PbO-type iron telluride by rev-vdW-DF2 => volume 21.2 A^3/atom; vs experiment: FeTe (P63/mmc): volume = 17.67 Å³/atom (diffraction)
Al₅PAs₄ (112̄0) surface (R3m), 4.0 Å thick layer by MS2 => electron affinity 3.64 eV
body-centered cubic tantalum by DFT-PBE => density of states within about 0.2 eV of the Fermi energy 1.304 states/eV per atom, average Fermi velocity 6.122 10⁵ m/s
RuCoAl2 (P4/mmm), (110) surface, 8.2 Å film by DFT-PBEsol => surface energy γ 2.48 J/m²